At the SevenNet-l3i5 (machine-learned potential) level, CHf3N3Ti (space group #221) shows a formation energy of -1.6 eV per atom. According to HSE06, Be3N2 (space group #194) (-1.2% equibiaxial strain in (0001)) has a strain normal to the (0001) plane of 0.405 %. According to r2SCAN+D3(BJ), Cs2MoO2S2 (space group #15) (-3.6% equibiaxial strain in (001)) has a calculated smallest direct gap of 2.620 eV. At the PBEsol level, CaLaIr (space group P3m1) shows a bulk modulus of 29 GPa. At the PBEsol level, Hf2Zr3MoN6 (space group P-62m) shows a bulk modulus of 280 GPa. According to rVV10, AlBr2I (space group #2) (P = 2 GPa) has a lowest optical phonon at the zone centre (negative if imaginary) of 43.35 cm⁻¹. At the PET-OMat-S (machine-learned potential) level, Ba2BiSbO6 (space group C2/m) shows a volume of 16 Å³ per atom. Experiment gives it a volume of 15.54 Å³/atom (diffraction). At the ωB97X level, GeO2 (space group #33) shows a volume of 16 Å³ per atom. When GeO2 (P42/mnm) is measured, the volume is 9.26 Å³/atom (diffraction). At the LDA level, Li2ZnSnS2Se2 (space group C2) (remark: doubtful: it includes the strain energy of another functional's geometry) shows a formation energy of -0.9 eV per atom. According to SCAN+rVV10, CdMnV (space group #107) has a volume of 14 Å³ per atom. According to AM05, Ag2Ga2La (space group #139) has a density of states within about 0.2 eV of the Fermi level of 0.565 states/eV per atom. At the PBEsol level, ordered Zr0.5Ti0.5SnC2 (space group #156) shows a mean electron effective mass of 0.48 electron masses. At the HSEsol level, NbRh3Ti2 (space group #123) shows a density of states within about 0.2 eV of the Fermi level of 0.691 states/eV per atom. At the PBEsol level, Ti2Zn3Zr (space group #123) shows an elastic constant C44 of 96.17 GPa and a Poisson's ratio (Hill average) of 0.320. At the SevenNet-0 (machine-learned potential) level, YSc3Pd4 (space group P4/mmm) shows a bulk modulus of 103 GPa. According to LDA, Cl6SnZr (space group #148) (+1.6% axial strain in the [0001] direction) has a volume of 25 Å³ per atom.